PET-OMAD-S (machine-learned potential) predicts that chalcopyrite lithium thioindate in I4̄2d (remark: without LO-TO splitting) has a top optical phonon of 376 cm⁻¹. In experiments on LiInS2 (Pna21), the highest zone-centre phonon is 400.4 cm⁻¹ (single crystal, polarized infrared reflectivity fit).

r²SCAN predicts that Ba₂PtCu in Amm2 (remark: without LO-TO splitting) has a top optical phonon of 138 cm⁻¹.

SevenNet-l3i5 (machine-learned potential) gives MgZn₄O₅ in I4/m (remark: without LO-TO splitting) a top optical phonon of 437 cm⁻¹.

LDA predicts that Cs2Li4Br5Cl in I-42m (remark: without LO-TO splitting) has a top optical phonon of 427 cm⁻¹.